DFT results

DFT-r2SCAN run on ZrCl2F in Cmcm finished: transparency bandwidth above the lowest plasmon energy = 2.64 eV, hyperbolic bandwidth = 2.21 eV, CIELAB chroma C*_ab = 44, lightness in CIE L*a*b* colour space = 64, colour coordinate a* = -10, b* color value (+ yellow, − blue) = 43
r2SCAN+rVV10 run on monoclinic CsSbTe in P2_1/m finished: calculated minimum direct band gap = 0.26 eV
DFT-PBEsol run on tetragonal Y2Pt2Tl in P4/mbm finished: intrinsic coherence length ξ_0 = 409 nm, λ⟨ω²⟩ = 69 meV², Fermi-surface variation of the superconducting energy gap Δ = 54 %, λ_L (clean limit) = 57 nm, ω_ln = 8.9 meV
DFT-r2SCAN run on Cs3Pb2F7 in Cmc21 finished: volumetric mass density = 5.55 g/cm3, signed distance to the hull of all other phases (positive above) = 3 meV per atom, cohesive energy = 3.88 eV atom⁻¹
DFT-PBEsol run on cubic WReO6 in Fm-3m finished: PBEsol orientation-averaged coefficient of linear thermal expansion α at 300 K in the full quasiharmonic approximation = 0.8 ppm/K, fraction of the positive thermal expansion canceled by negative-Grüneisen modes at 300 K (PBEsol) = 75 %, PBEsol thermal pressure slope ΔP_th/ΔT in the range 300–1000 K = 1.40 MPa/K
DFT-HSE06 run on rhombohedral NHF6 in R3m finished: calculated band gap = 5.8 eV
G0W0@r2SCAN run on tetragonal strontium gallium tantalate (Sr2GaTaO6) in I4/m finished: lowest direct r2SCAN+G0W0 bandgap = 6.32 eV, E_g,dir − E_g (G0W0 on r2SCAN) = 0.00 eV
DFT-r2SCAN run on tetragonal SrPb2Sn in P4/mmm finished: V/N = 30 Å³/atom
DFT-HSE06 run on orthorhombic CaBe2BN3 in Amm2 finished: calculated band gap = 3.1 eV
DFT-r2SCAN run on hexagonal potassium fluorogermanate in P6_3mc finished: clamped-ion dielectric permittivity ε(∞) = 1.99, frequency of the lowest Γ-point optical mode = 52 cm^-1, highest Γ-point phonon frequency including LO–TO splitting = 642 cm^-1, average polar-mode frequency ⟨ω⟩ = 126 cm^-1
r2SCAN, of the electrons alone, at long wavelengths run on orthorhombic strontium chlorate (Sr(ClO3)2) in Fdd2 finished: refractive index anisotropy (Δn) = 0.059, index of refraction (n) = 1.614
PBEsol, quasi-harmonic to first order run on orthorhombic Th3GeC in Cmcm finished: average linear thermal expansion coefficient at 300 K (PBEsol) = 8.0 ppm/K, DFT-PBEsol average linear TEC in the range 300–1000 K = 8.5 ppm/K, mode-averaged Grüneisen parameter at 300 K calculated with the PBEsol functional = 1.29
DFT-r2SCAN run on LuHg3 in Cmcm finished: V/N = 23 Å³/atom
r2SCAN+D4 run on SbAsS3 in Pna21 finished: E_f = -0.2 eV atom⁻¹
DFT-PBEsol run on orthorhombic ScGaAl3 in Cmmm finished: V/N = 17 Å³/atom
DFT-r2SCAN run on orthorhombic BaCuIrS3 in Cmcm finished: magnetic moment per atom = 0.0 μB/atom
PBEsol, quasi-harmonic to first order run on orthorhombic CuSi2P3 in Imm2 finished: average linear thermal expansion coefficient at 300 K (PBEsol) = 4.3 ppm/K, DFT-PBEsol average linear TEC in the range 300–1000 K = 5.4 ppm/K, mode-averaged Grüneisen parameter at 300 K calculated with the PBEsol functional = 0.69, PBEsol thermal pressure coefficient at 300 K = 1.34 MPa/K
r2SCAN+rVV10 run on monoclinic BaGeP2S6 in P2_1 finished: E_f = -0.8 eV atom⁻¹
DFT-r2SCAN run on Ruddlesden-Popper Sr2CoO4 (remark: the magnetic order is undecided) finished: magnetic moment per atom = 0.3 μB/atom
DFT-HSE06 run on tetragonal KThNbO5 in P4/nmm finished: calculated minimum direct band gap = 5.78 eV
r2SCAN, averaged at 300 K run on tetragonal KFeZnAs2 in I-4m2 finished: average effective mass of holes = 0.49 m0
DFT-r2SCAN run on tetragonal CaFe2P2 in I4/mmm, no spin finished: volumetric mass density = 4.94 g/cm3, cohesive energy = 4.37 eV atom⁻¹, N(E_F) = 0.338 per eV per atom
r2SCAN, for one domain at 0 K run on trigonal barium zinc oxide (BaZnO2) in P3_121 finished: abs(d_33) = 0.0 pC/N
DFT-PBEsol run on fluorite-type platinum dialuminide in Fm-3m finished: ω_ln = 15.8 meV, λ_L (clean limit) = 29 nm, intrinsic coherence length ξ_0 = 3638 nm, λ⟨ω²⟩ = 233 meV²
r2SCAN+rVV10 run on hexagonal ZrBeSi in P6_3/mmc finished: E_f = -0.8 eV atom⁻¹
optB86b-vdW run on GeBr2 in Pbcn finished: V/N = 31 Å³/atom [measured: GeBr2 (P21/c): volume 30.49 Å³/atom (diffraction)]
r2SCAN+rVV10 run on YNiSi3 in Cmmm finished: magnetic moment per atom = 0.0 μB/atom
anisotropic Eliashberg theory in PBEsol run on LuGa2 in Imma finished: superconducting critical temperature T_c (anisotropic Migdal–Eliashberg) = 0.3 K
DFT-r2SCAN run on Sr2Tl5In in Amm2 finished: V/N = 30 Å³/atom
a calculation of effective masses (r2SCAN on HSE06's structure, without spin-orbit coupling) run on monoclinic Na5AgSb2S6 in Pm finished: smallest principal value of the conduction-band effective mass tensor = 0.53 m0, largest principal value of the conduction-band effective mass tensor = 0.85 m0, conduction-band density of states effective mass = 0.63 m0, splitting between the lowest and next conduction bands at the conduction band minimum = 0.63 eV, minimum energy separation to the next conduction band for states near the CBM = 0.48 eV, energy of the lowest opposite-spin conduction state above the conduction band minimum = 0.00 eV
r2SCAN+D4 run on monoclinic CuHS in P2_1 finished: conduction-band density of states effective mass = 0.92 m0, minimum energy separation to the next conduction band for states near the CBM = 0.00 eV, smallest principal value of the conduction-band effective mass tensor = 0.32 m0, largest principal value of the conduction-band effective mass tensor = 0.75 m0, splitting between the lowest and next conduction bands at the conduction band minimum = 0.41 eV, DOS effective mass m_d* for holes = 1.88 m0
DFT-r2SCAN run on trigonal La2CF in P-3m1 finished: r2SCAN square-wire resistivity ρ (w = 8 nm, T = 300 K) = 155.0 μΩ-cm